{"formula": "Sc2ZrCo3", "sg": "No. 123", "xc": "GGA-PBEsol", "remark": "doubtful", "density of states within about 0.2 eV of the Fermi energy [states/eV per atom]": 0.672, "electron spin polarization in an energy window around EF [%]": 11.61}
{"formula": "HfPo", "sg": "No. 194", "xc": "OFR2", "density of states within about 0.2 eV of the Fermi energy [states/eV per atom]": 0.320}
{"formula": "rock-salt YSe", "sg": "No. 225", "case": "-1.6% [001] uniaxial strain", "xc": "HSE", "density of states within about 0.2 eV of the Fermi energy [states/eV per atom]": 0.437, "mean carrier speed at the Fermi energy [10⁵ m/s]": 9.502, "strain energy [meV/atom]": 3.840, "σ_uniaxial (tensile > 0) [GPa]": -3.488}
{"formula": "TiFe4In", "sg": "No. 216", "case": "+2.4% biaxial (111) strain at constant perpendicular cell length", "xc": "OFR2", "remark": "doubtful", "density of states within about 0.2 eV of the Fermi energy [states/eV per atom]": 0.623, "electron spin polarization in an energy window around EF [%]": 11.15, "largest local magnetic moment (spin contribution) [Bohr magnetons]": 2.006}
{"formula": "UFe4Si4", "sg": "No. 87", "case": "under biaxial strain of +2.4% in the (001) plane", "xc": "MS0", "remark": "not the ground state", "density of states within about 0.2 eV of the Fermi energy [states/eV per atom]": 0.706, "electron spin polarization in an energy window around EF [%]": 43.74, "largest local magnetic moment (spin contribution) [Bohr magnetons]": 2.188}
{"formula": "Zr2Ti2MoC4", "sg": "No. 8", "xc": "MS-PBEl", "density of states within about 0.2 eV of the Fermi energy [states/eV per atom]": 0.434}
{"formula": "α-NbPd3", "case": "at 2 GPa", "xc": "mBEEF", "density of states within about 0.2 eV of the Fermi energy [states/eV per atom]": 0.429, "mean carrier speed at the Fermi energy [10⁵ m/s]": 4.829}
{"formula": "Rb", "sg": "No. 139", "xc": "LDA (VWN)", "density of states within about 0.2 eV of the Fermi energy [states/eV per atom]": 0.904, "mean carrier speed at the Fermi energy [10⁵ m/s]": 7.213}
{"formula": "face-centered cubic Co", "xc": "rSCAN", "density of states within about 0.2 eV of the Fermi energy [states/eV per atom]": 0.670, "mean carrier speed at the Fermi energy [10⁵ m/s]": 5.266, "electron spin polarization in an energy window around EF [%]": -62.33, "largest local magnetic moment (spin contribution) [Bohr magnetons]": 1.867, "experimental value": "Co (cubic close-packed (fcc), nanocrystalline, Fm-3m): ordered moment = 1.8 μB (film, 21.6 nm, for Co, 300 K, SQUID magnetometry)"}
{"formula": "WTi2Al3", "sg": "Amm2", "case": "-1.2% uniaxial strain along [001]", "xc": "SCAN+rVV10", "density of states within about 0.2 eV of the Fermi energy [states/eV per atom]": 0.641}
{"formula": "Co2Pt", "sg": "No. 164", "case": "under biaxial strain of +2% in the (0001) plane", "xc": "r2SCAN-L", "density of states within about 0.2 eV of the Fermi energy [states/eV per atom]": 0.917, "mean carrier speed at the Fermi energy [10⁵ m/s]": 3.694, "electron spin polarization in an energy window around EF [%]": -63.52, "largest local magnetic moment (spin contribution) [Bohr magnetons]": 1.884, "strain energy [meV/atom]": 11.53, "mean in-plane normal stress in the tension-positive convention [GPa]": 7.567}
{"formula": "W5Al2C3", "sg": "No. 166", "case": "at 5 GPa", "xc": "GGA-PBEsol", "density of states within about 0.2 eV of the Fermi energy [states/eV per atom]": 0.606}